{"compound": "Fe (elemental iron)", "system": "slab model of the (001) surface, thickness ~14 Å, Co replacing the outermost Fe atoms", "method": "PBEsol", "remark": "doubtful", "density of states within about 0.2 eV of the Fermi level [states/eV per atom]": 1.358, "spin polarisation near the Fermi level [%]": -18.71, "largest spin moment on one atom [μB]": 2.086}
{"compound": "Al2GaInN4", "space_group": "No. 82", "system": "neutral Ga monovacancy (V(Ga)), 40 atoms per supercell", "method": "LDA", "net spin moment of the cell [μB]": 3, "largest spin moment on one atom [μB]": 0.404}
{"compound": "GaInSSe", "space_group": "No. 160", "system": "2D form, 2-layer", "method": "HSE06", "remark": "doubtful", "ionization energy [eV]": 6.12}
{"compound": "BiSbSe3", "system": "neutral Sb monovacancy (V(Sb)) in a sheet, 35-atom supercell, elemental reference states", "method": "WC", "remark": "doubtful: it includes the strain energy of another functional's geometry", "defect formation energy [eV]": 2.59}
{"compound": "Ga3Li", "space_group": "No. 221", "method": "PBEsol", "density of states within about 0.4 eV of the Fermi level [states/eV per atom]": 0.308}
{"compound": "NiPtGeSi", "space_group": "No. 11", "system": "(010) surface, thickness t = 5.3 Å", "method": "PBEsol", "calculated band gap [eV]": 0.00}
{"compound": "Mg3CdTe4", "space_group": "P-43m", "system": "neutral Te interstitial, 32-atom cell", "method": "PBE", "calculated widest gap near the Fermi level [eV]": 1.439, "calculated gap between filled and empty levels [eV]": 1.439, "lab value": "Mg3CdTe4 (alloy, F-43m): band gap = 2.8 eV (film)"}
{"compound": "B2 MoW", "system": "(110) surface, thickness t = 17.8 Å", "method": "r2SCAN", "surface energy [J/m2]": 3.27}
{"compound": "PdTiSi2", "space_group": "No. 31", "system": "(010) surface, thickness t = 11.8 Å", "method": "PW91", "work function [eV]": 4.59}
{"compound": "orthorhombic palladium monosilicide", "system": "(100) surface, thickness t = 8.3 Å", "method": "r2SCAN", "density of states within about 0.2 eV of the Fermi level [states/eV per atom]": 0.338}
{"compound": "A-type Y2O3", "space_group": "P-3m1", "system": "(11-20) surface, 3.6 Å film", "method": "PBE", "ionization energy [eV]": 4.54}
{"compound": "InTe", "space_group": "Fm-3m", "system": "neutral In interstitial, 32-atom cell, In-rich", "method": "PET-MAD-S 1.6 (machine-learned potential)", "defect formation energy [eV]": 1.46}
{"compound": "AlGaInN3", "space_group": "No. 156", "method": "PBE", "shear modulus (Hill average) [GPa]": 81.28, "Young's modulus (Hill average) [GPa]": 207.7, "elastic constant C11 [GPa]": 280.4, "elastic constant C12 [GPa]": 93.50, "elastic constant C13 [GPa]": 78.25}
{"compound": "SnGeSi2O8", "space_group": "No. 44", "method": "SevenNet-l3i5 (machine-learned potential)", "volume [Å³/atom]": 9.5}
{"compound": "GaInSc3N5", "space_group": "No. 8", "system": "neutral N monovacancy (V(N)) (next to 1 Ga and 5 Sc), 30-atom supercell, elemental reference states", "method": "PBEsol", "defect formation energy [eV]": 3.54}
{"compound": "MnCo3", "space_group": "No. 221", "system": "(111) surface, thickness t = 5.9 Å", "method": "PBEsol", "remark": "doubtful", "density of states within about 0.2 eV of the Fermi level [states/eV per atom]": 1.738}
{"compound": "Ni2PtFe", "space_group": "No. 47", "system": "(110) surface, thickness t = 4.2 Å", "method": "PET-OMat-S (machine-learned potential)", "surface energy [J/m2]": 1.78}
{"compound": "B4N3P", "space_group": "Cm", "method": "PBE", "hole mass (harmonic mean over directions) [m_e]": 0.324, "shear modulus (Hill average) [GPa]": 259.3, "Young's modulus (Hill average) [GPa]": 592.9, "Poisson's ratio (Hill average)": 0.143, "Vickers hardness (empirical estimate) [GPa]": 39.16}
{"compound": "ZrSSe", "space_group": "No. 164", "system": "2D form, 4-layer", "method": "r2SCAN+rVV10", "electron affinity [eV]": 5.86}
{"compound": "TiNbO4", "space_group": "Cmmm", "system": "(010) surface, 3.4 Å film", "method": "PBEsol", "density of states within about 0.2 eV of the Fermi level [states/eV per atom]": 0.555}
{"compound": "Al4PAsSb2", "space_group": "Cm", "system": "(010) surface, 10.4 Å film", "method": "MS2", "electron affinity [eV]": 4.43}
{"compound": "LaSbTe", "space_group": "No. 129", "system": "neutral Te monovacancy (V(Te)), 24 atoms per supercell", "method": "optB88-vdW", "remark": "doubtful", "density of states within about 0.4 eV of the Fermi level [states/eV per atom]": 0.289}
{"compound": "NiAl", "space_group": "R-3m", "system": "(11-20) surface, 6.8 Å film", "method": "PBEsol", "mean distance to the nearest neighbour [Å]": 2.434, "distance between the film's outermost nuclei [Å]": 5.579, "shortest distance between two atoms [Å]": 2.350}
{"compound": "PdCo2", "space_group": "No. 71", "system": "(001) surface, thickness t = 11.9 Å", "method": "PET-OMat-S (machine-learned potential)", "surface energy [J/m2]": 2.51}
{"compound": "TiZrN2", "space_group": "No. 166", "system": "neutral Zr on the Ti site (Zr(Ti)), 28 atoms per supercell", "method": "PBE", "mean outward shift of the defect site's first shell of neighbours [Å]": 0.053, "largest shift of a host atom [Å]": 0.053}
{"compound": "CoMoTi", "space_group": "No. 46", "system": "(010) surface, thickness t = 5.8 Å", "method": "r2SCAN", "work function [eV]": 3.59}
{"compound": "zincblende gallium(III) phosphide", "system": "(110) surface, thickness t = 11.7 Å", "method": "PBE", "electron affinity [eV]": 4.12, "lab value": "electron affinity = 3.45 eV (single crystal, (110) face, cleaved surface, approximate preliminary value, photoemission)"}
{"compound": "graphite (carbon)", "space_group": "No. 194", "system": "2D form, 1 monolayer", "method": "LDA", "cleavage energy [J/m2]": 0.15}
{"compound": "CrB-type nickel monoboride", "system": "(001) surface, thickness t = 7.4 Å", "method": "PBEsol", "density of states within about 0.2 eV of the Fermi level [states/eV per atom]": 0.330}
{"compound": "BiSb3Se2Te4", "space_group": "No. 8", "system": "neutral Bi on the Se site (Bi(Se)) (6-fold site), 30 atoms per supercell", "method": "vdW-DF", "remark": "doubtful", "net spin moment of the cell [μB]": 0.002, "largest spin moment on one atom [μB]": 0.000}
{"compound": "chalcopyrite cadmium germanium diarsenide", "space_group": "No. 122", "system": "(110) surface, thickness t = 6.4 Å", "method": "r2SCAN", "electron affinity [eV]": 4.67}
{"compound": "AlNbO4 (aluminium niobate)", "space_group": "No. 65", "system": "neutral O monovacancy (V(O)) (next to 1 Al and 2 Nb), +2% biaxial strain in the (001) plane ({001} in the parent tetragonal cell), 24-atom supercell", "method": "PBE", "mean outward shift of the defect site's first shell of neighbours [Å]": 0.329, "largest shift of a host atom [Å]": 0.360}